DFT results

[r²SCAN] MnFeNi6 [P4/mmm]: D(E) averaged from about 0.2 eV below to about 0.2 eV above E_F = 0.469 states/eV per atom, near-E_F spin polarization = -37.64 %, highest spin magnetic moment among all atomic sites = 3.690 μB
[SevenNet-0 (machine-learned potential)] AlGaN2 [P3m1], -0.5% uniaxial strain along [1-100]: average volume per atom = 11.1 Å³ per atom
[r²SCAN] ordered Na0.5Li0.5BiO3 [Cmmm] (remark: doubtful): D(E) averaged from about 0.2 eV below to about 0.2 eV above E_F = 0.056 states/eV per atom
[GGA-PBE] sodium iridate (Na2IrO3) [C2/m], +2.25% strain along the [100] axis, no transverse cell relaxation: ⟨d_NN⟩ = 2.150 Å, shortest center-to-vertex distance in the Ir coordination polyhedron = 2.062 Å, longest Ir–X distance (X = first-shell neighbor) = 2.077 Å
[PET-OMat-S (machine-learned potential)] ZrVN2 [P-6m2]: lowest optical-branch frequency at the BZ center (negative for an imaginary mode) = 180.9 cm-1
[GGA-PBEsol] MnP-type palladium monosilicide, biaxially strained by +4.5% in the (010) plane: longest Pd–X distance (X = first-shell neighbor) = 2.988 Å, strain component in the direction normal to (010) = -7.394 %
[GGA-PBE] Ti2MnOs [Fm-3m]: average volume per atom = 14.1 Å³ per atom
[GGA-PBEsol] AuCu3-type YIn3 [Pm-3m]: average volume per atom = 23.6 Å³ per atom [experiment: volume 24.33 Å³/atom (diffraction)]